[r2SCAN+D3] (H3P2O2Cl3)(HCl)2 in P1: theoretical band gap = 5.13 eV
[HSE06] tetradymite (Bi2Te2S): theoretical band gap = 0.84 eV; vs experiment: band gap 0.22 eV (polycrystal, from the Seebeck coefficient against temperature)
[r2SCAN+U] FeRe2O8 in C2/m: theoretical band gap = 1.67 eV
[r²SCAN] ScHfGe2 in Amm2: theoretical band gap = 0.00 eV